| Crystal | Symmetry | System | Functional | Remark | Atomic volume [Å³/atom] | expt. |
|---|---|---|---|---|---|---|
| Sn$_2$Pb$_3$Si$_3$ | #35 | - | vdW-DF-cx | - | 31.6 | - |
| In$_2$SnTeO$_8$ | #65 | - | HSE06 | - | 12.3 | - |
| NiAu$_8$ | #139 | - | PBEsol | - | 16.3 | - |
| V | #191 | - | r2SCAN | - | 13.4 | V (Im-3m): volume = 13.88 Å³/atom (diffraction) |
| EuBi2O4I | P4/mmm | - | PBEsol | - | 18.3 | volume = 18.52 Å³/atom (diffraction) |
| ZrNbAs | #139 | +1.6% biaxial strain parallel to (001) | HISS | - | 18.5 | - |
| Mg$_3$Ca | #221 | - | rMS-RPBEl | - | 28.2 | - |
| KCa$_4$Sb$_3$ | #123 | - | MACE-MPA-0 (machine-learned potential) | - | 38.5 | - |
| ScIr2In | Fm-3m | - | LDA | - | 15.9 | - |
| CaAuAs | #186 | - | MS-B86bl | doubtful | 22.9 | - |
| CaAg2Se2 | P-3m1 | - | r2SCAN | - | 23.2 | - |
| Zn$_3$SiGe$_2$P$_6$ | #5 | - | LDA | - | 18.9 | - |
| Sc3AuIn2Al3 | P-62m | - | r2SCAN | - | 19.8 | - |
| Cs2PbClI2Br3 | Fmm2 | - | r2SCAN | - | 40.2 | - |
| CsGaS$_2$ | #140 | - | PBEsol | - | 27.0 | CsGaS2 (C2/c): volume = 30.83 Å³/atom (diffraction) |
| NiB | #141 | - | LDA | - | 7.7 | NiB (Cmcm): volume = 8.02 Å³/atom (diffraction) |
| Li6YLuP4 | C2/m | - | PBEsol | - | 15.3 | - |
| BeCu$_2$GeSe$_4$ | #121 | - | HISS | - | 20.2 | - |
| HfRuI6 | P-31m | +1.5% biaxial strain in the (0001) plane | r2SCAN+D3(BJ) | - | 37.1 | - |
| TiRu$_3$C | #221 | - | r2SCAN | - | 12.8 | - |
| Ru$_3$PtAl$_4$ | #47 | - | PET-OMat-S (machine-learned potential) | - | 13.7 | - |
| NaBrF2 | P63/mmc | at 16 GPa | HSE06 | - | 13.8 | - |
| Fe$_3$Ga | #71 | uniaxial strain ε = +1% along [010] | r2SCAN | - | 12.3 | unstrained Fe3Ga (Pm-3m): volume = 12.45 Å³/atom (diffraction) |
| ZnTe | P63/mmc | - | MACE-MPA-0 (machine-learned potential) | - | 24.2 | ZnTe (F-43m): volume = 28.22 Å³/atom (diffraction) |